{"formula": "CsCl-type LaCd", "xc": "r²SCAN", "remark": "without LO-TO splitting", "top zone-centre optical mode [cm-1]": 98}
{"formula": "BaSr₂In₄O₉", "sg": "R32, No. 155", "xc": "PBEsol", "remark": "without LO-TO splitting", "top zone-centre optical mode [cm-1]": 649}
{"formula": "Cd₅Hg₂S₆Se", "sg": "Imm2, No. 44", "case": "-2% uniaxial strain along [100]", "xc": "PET-OMat-S (machine-learned potential)", "remark": "without LO-TO splitting", "top zone-centre optical mode [cm-1]": 275}
{"formula": "MoP", "sg": "P-6m2", "case": "+3% biaxial strain in the (11-20) plane, other dimensions held", "xc": "PET-OMat-S (machine-learned potential)", "remark": "without LO-TO splitting", "top zone-centre optical mode [cm-1]": 367, "expt.": "unstrained MoP (P-6m2): highest zone-centre phonon 409 cm⁻¹ (single crystal, Raman at room temperature)"}
{"formula": "Zr3Rh2NiGa3", "sg": "P-62m", "xc": "PBEsol", "remark": "without LO-TO splitting", "top zone-centre optical mode [cm-1]": 242}
{"formula": "Ca3NF3", "sg": "Pm-3m", "xc": "PET-OMAD-S (machine-learned potential)", "remark": "without LO-TO splitting", "top zone-centre optical mode [cm-1]": 398}
{"formula": "IrAg7", "sg": "Fm-3m", "case": "+3% biaxial strain in the (001) plane", "xc": "PBEsol", "remark": "without LO-TO splitting", "top zone-centre optical mode [cm-1]": 190}
{"formula": "IrPt₄", "sg": "I4/m, No. 87", "case": "+2% uniaxial strain along [110]", "xc": "PBEsol", "remark": "without LO-TO splitting", "top zone-centre optical mode [cm-1]": 181}
{"formula": "Mg₂LaTaO₆", "sg": "P2₁/c, No. 14", "xc": "MACE-MPA-0+D3(BJ) (machine-learned potential)", "remark": "without LO-TO splitting", "top zone-centre optical mode [cm-1]": 762}
{"formula": "HgN₂", "sg": "C2/m, No. 12", "xc": "PBEsol", "remark": "without LO-TO splitting", "top zone-centre optical mode [cm-1]": 2342}
{"formula": "SrSc₂TiO₆", "sg": "P3̄m1, No. 164", "xc": "PET-OMAD-S (machine-learned potential)", "remark": "without LO-TO splitting", "top zone-centre optical mode [cm-1]": 796}
{"formula": "Rh2CuPb", "sg": "Fm-3m", "xc": "r²SCAN", "remark": "without LO-TO splitting", "top zone-centre optical mode [cm-1]": 183}
{"formula": "Sc2TiAl", "sg": "Fm-3m", "xc": "PET-OMat-S (machine-learned potential)", "remark": "without LO-TO splitting", "top zone-centre optical mode [cm-1]": 270}
{"formula": "zincblende mercury telluride", "xc": "r²SCAN", "remark": "without LO-TO splitting", "top zone-centre optical mode [cm-1]": 101, "expt.": "HgTe (zinc blende, F-43m): highest zone-centre phonon 116 cm⁻¹ (film, 1.5 K, resonant Raman scattering)"}
{"formula": "Ca2MgN2", "sg": "C2/m", "case": "+1% biaxial strain in the (001) plane, other dimensions held", "xc": "PBEsol", "remark": "without LO-TO splitting", "top zone-centre optical mode [cm-1]": 550}
{"formula": "NbOsAs", "sg": "F4̄3m, No. 216", "xc": "MACE-MPA-0 (machine-learned potential)", "remark": "without LO-TO splitting", "top zone-centre optical mode [cm-1]": 177}
{"formula": "NbAlCo₄", "sg": "F4̄3m, No. 216", "xc": "PBEsol", "remark": "without LO-TO splitting", "top zone-centre optical mode [cm-1]": 405}
{"formula": "YSeI", "sg": "Pmmn, No. 59", "case": "-3% biaxial strain in the (001) plane", "xc": "rVV10", "remark": "without LO-TO splitting", "top zone-centre optical mode [cm-1]": 229}
{"formula": "SrAg₂SiS₄", "sg": "I222, No. 23", "case": "on the lattice of BaAg2SiS4", "xc": "PBEsol", "remark": "without LO-TO splitting", "top zone-centre optical mode [cm-1]": 495}
{"formula": "IrRhAl₄", "sg": "C2/m, No. 12", "xc": "PBEsol", "remark": "without LO-TO splitting", "top zone-centre optical mode [cm-1]": 437}
{"formula": "AsS2", "sg": "C2/m", "xc": "rVV10", "remark": "without LO-TO splitting", "top zone-centre optical mode [cm-1]": 448}
{"formula": "CaLaNi₂Si₄", "sg": "Amm2, No. 38", "case": "at 2 GPa", "xc": "PBEsol", "remark": "without LO-TO splitting", "top zone-centre optical mode [cm-1]": 412}
{"formula": "BaThF₆", "sg": "Fm3̄m, No. 225", "xc": "PET-MAD-S 1.6 (machine-learned potential)", "remark": "without LO-TO splitting", "top zone-centre optical mode [cm-1]": 573}
{"formula": "cubic indium nitride", "case": "-4.5% biaxial strain in the (110) plane", "xc": "SevenNet-l3i5 (machine-learned potential)", "remark": "without LO-TO splitting", "top zone-centre optical mode [cm-1]": 460, "expt.": "InN (F-43m): highest zone-centre phonon 457 cm⁻¹ (film, Raman scattering)"}